First-principles data

Crystal & Space group & Case & Functional & Remark & Result & experimental value \\
\hline
AlILiP & R3m & - & DFT-LDA & - & mean Fermi speed 2.813 10⁵ m/s & - \\
BiSbSe$_2$Te & R3m & sheet, 2 layers & PBE+D3(BJ) & - & cleavage energy E$_{cl}$ 0.43 J/m2 & - \\
NaLiTaNbO6 & R3 & - & DFT (PBE) & - & shear sound speed (polycrystalline) 3.093 km s⁻¹; elastic Debye temperature θ$_D$ 451.6 K & - \\
Cd6Te5Se & P31m & - & PET-OMat-S+D3(BJ) (machine-learned potential) & - & volume per atom 33.6 Å3/atom & - \\
1T-hafnium disulphide & - & sheet, 1 layer & vdW-DF-cx & - & VBM depth below vacuum 6.29 eV & - \\
GaInO3 & R-3 & (0001) surface, 4.7 Å film & DFT (PBEsol) & - & CBM depth below vacuum 3.96 eV & - \\
AgIn$_2$Sn (110) surface & P4/mmm & 4.7 Å film & DFT (PBE) & - & γ$_{surf}$ 0.41 J/m2 & - \\
monoclinic KO3Cl & P21/m & (010) surface, 11.2 Å film & PBE0@PBE & - & VBM depth below vacuum 8.19 eV & - \\
tetragonal CuZr$_2$ (110) surface & - & 6.8 Å film & MS2 & - & work function 3.91 eV & - \\
manganese pyrovanadate & C2/m & - & DFT (PBEsol) & - & unit cell dimension a 6.240 Å; lattice parameter b 8.634 Å; unit cell dimension c 5.009 Å & a = 6.713, b = 8.725, c = 4.969 Å (beta, monoclinic, diffraction, on the paper's own axes) \\
MgCdZn3O5 & Cm & - & DFT (PBEsol) & - & heat of formation -1.62 eV/atom & - \\
CGe$_2$Si$_3$ & I$\bar{4}$m2 & neutral V$_\text{Ge}$, 30-atom cell & vdW-DF-cx & doubtful & average DOS within approximately ±0.4 eV of the Fermi level 0.065 states/eV per atom & - \\